First-principles data

1. tetragonal Ni$_3$Sb [I4/mmm]: DFT-HSE06 volume 12 Å³ per atom [measured: Ni3Sb (Pmmn): volume 13.02 Å³/atom (diffraction)]